rutile stannic oxide in #136
functional: PBEsol
average volume per atom: 12.2 Å³/atom
lab value: volume = 11.92 Å³/atom (diffraction)

AlO6Sn2Ta in #148
functional: HSE06
average volume per atom: 12.0 Å³/atom

GaMgPt2 in #139
functional: PET-OMat-S (machine-learned potential)
average volume per atom: 15.4 Å³/atom

In2MgPd3 in #164
functional: PBEsol
average volume per atom: 16.6 Å³/atom

Br3CsK2 in #139
functional: rev-vdW-DF2
average volume per atom: 40.9 Å³/atom

MgPd3Sc2 in #123, [110] axis strained uniaxially by +3.6%
functional: PET-OMat-S (machine-learned potential)
average volume per atom: 17.8 Å³/atom

LiTe2Y in #156
functional: TM
average volume per atom: 30.3 Å³/atom

Ba2CuO3 in #71
functional: mBEEF
average volume per atom: 17.3 Å³/atom

ScAgCuIn in F-43m
functional: PBEsol
average volume per atom: 17.3 Å³/atom

V3Al4 in Immm
functional: r2SCAN
average volume per atom: 14.3 Å³/atom

Ru2CoNi2 in C2/m
functional: PBEsol
average volume per atom: 11.9 Å³/atom

As3GaIn3Sb in #156
functional: r2SCAN
average volume per atom: 28.7 Å³/atom